{"formula": "Nb2O7Sr2", "sg": "Cmcm", "case": "spin-paired calculation", "xc": "r²SCAN", "calculated band gap [eV]": 2.83, "measured": "Nb2O7Sr2 (layered perovskite, Cmc21): band gap = 4.0 eV"}
{"formula": "AlBi2O12ScSr4", "sg": "P-1", "xc": "r2SCAN+rVV10", "calculated band gap [eV]": 2.11}
{"formula": "pyrite-type IrTe2", "xc": "HSE06", "calculated band gap [eV]": 0.00, "measured": "IrTe2 (C2/m): band gap = 0 eV (a metal, no gap)"}
{"formula": "Ti5Al11", "sg": "C2/m", "xc": "r²SCAN", "calculated band gap [eV]": 0.00}
{"formula": "GaNiSi", "sg": "P4/nmm", "xc": "r²SCAN", "calculated band gap [eV]": 0.00}
{"formula": "AsGeLaO6", "sg": "P312", "xc": "HSE06", "calculated band gap [eV]": 5.84}
{"formula": "O12Pb3Ti4Zn", "sg": "R3", "xc": "G0W0 with spin-orbit coupling", "calculated band gap [eV]": 3.76}
{"formula": "CaO4Sr", "sg": "I41/amd", "xc": "HSE06", "calculated band gap [eV]": 4.75}
{"formula": "BeO4Y2", "sg": "Pnma", "xc": "HSE06", "calculated band gap [eV]": 5.76}
{"formula": "ThPtSn", "sg": "F-43m", "xc": "DD-r2SCANH with spin-orbit coupling", "calculated band gap [eV]": 0.92}
{"formula": "AlAs2InMgTe", "sg": "P63mc", "xc": "HSE06", "calculated band gap [eV]": 1.70}
{"formula": "Lu2Ti2O5Se2", "sg": "I4/mmm", "xc": "HSE06", "calculated band gap [eV]": 1.22}